DFT results

Q: What does DFT (PBE) give for ordered Sn0.5Ge0.5OS [Cmmm, orthorhombic] (remark: doubtful)?
A: The N(E) within ~0.2 eV of E_F is 0.130 states/eV per atom.

Q: What does PET-OMAD-S (machine-learned potential) give for ZnCd2N2 [I4/mmm, tetragonal] (+1.5% axial strain in the [110] direction)?
A: The strain-induced change in total energy is 0.826 meV atom⁻¹ and the uniaxial stress (+ tensile, − compressive) is 1.179 GPa.

Task: estimate the PBEsol+D3(BJ) result for ordered Mg0.5Zn0.5O [P-6m2, hexagonal].
Answer: volume 11.0 Å³/atom

Q: What does PBE+D3(BJ) give for Cd2AsI [R3m, rhombohedral]?
A: The wavenumber of the lowest-lying optical phonon at the Brillouin zone centre (negative if imaginary) is 28.56 cm-1.

Experiment gives unstrained CsI (phase not stated) a bulk modulus of 12.6 GPa (298 K, adiabatic, from single-crystal elastic constants, ultrasonic).
Q: What does r2SCAN meta-GGA give for CsI [Pm-3m, cubic] (lattice fixed to that of TlI)?
A: The bulk modulus K is 38 GPa.

Task: estimate the r²SCAN+D3(BJ) result for Ge3Si3N8 [Cc] (at 5 GPa) (remark: doubtful).
Answer: m_h* (harmonic average over directions) 1.368 m0

Q: What does DFT (PBE) give for ordered Ge0.1Si0.9 [I-4m2, tetragonal] (-0.8% axial strain in the [100] direction)?
A: The computed minimum direct band gap is 0.479 eV.

Q: What does MACE-MPA-0 (machine-learned potential) give for HfMgCaGe2 [Cmmm, orthorhombic] ((001) biaxial strain, ε = -2%)?
A: The strain-induced change in total energy is 6.683 meV atom⁻¹ and the direction-averaged in-plane stress σ_ip (positive for tension) is -2.646 GPa.

In experiments on Ba0.5Sr0.5TiO3 (alloy, Pm-3m), the smallest direct gap is 3.96 eV (film, optical transmittance).
Task: estimate the DFT (PBEsol) result for ordered Ba0.5Sr0.5TiO3 [P4/mmm, tetragonal] (-0.5% axial strain in the [001] direction).
Answer: computed minimum direct band gap 2.042 eV

Task: estimate the WC result for Ba2ZrSnO6 [Fm-3m].
Answer: average electron effective mass 0.44 m0

Task: estimate the DFT-LDA result for NaHZnP2O7 [P-1, triclinic] (+3% axial strain in the [100] direction).
Answer: computed minimum direct band gap 4.292 eV

Task: estimate the r2SCAN meta-GGA result for ordered CaHf0.5Zr0.5O3 [P4/mmm, tetragonal] (lattice fixed to that of Sr2HfZrO6) (remark: doubtful).
Answer: m_h* (harmonic average over directions) 1.349 m0

Q: What does r2SCAN meta-GGA give for Sr2BiTaO6 [Pmm2]?
A: The formation energy from the elements is -2.62 eV per atom.

Task: estimate the SevenNet-0 (machine-learned potential) result for LuY3O6 [R3, rhombohedral] ((0001) biaxial strain, ε = +2.4%).
Answer: strain-induced change in total energy 14.45 meV atom⁻¹ and direction-averaged in-plane stress σ_ip (positive for tension) 6.573 GPa

Task: estimate the r2SCAN meta-GGA result for TiAu2 [I4/mmm] (-0.8% biaxial strain in the (001) plane).
Answer: N(E) within ~0.2 eV of E_F 0.446 states/eV per atom, average Fermi velocity 3.457 10⁵ m/s, electron spin polarization in an energy window around E_F 44.68 %, highest spin magnetic moment among all atomic sites 0.459 μB, strain-induced change in total energy 1.682 meV atom⁻¹ and direction-averaged in-plane stress σ_ip (positive for tension) -1.917 GPa

When CdTe (P63mc) is measured, a = 4.57, c = 7.47 Å and the density is 5.9 g/cm³ (wurtzite, 300 K).
Task: estimate the DFT (PBEsol) result for wurtzite CdTe [P6_3mc, hexagonal].
Answer: lattice parameter a 4.585 Å, lattice parameter c 7.520 Å, density 5.822 g cm⁻³ and mean nearest-neighbour (NN) spacing 2.811 Å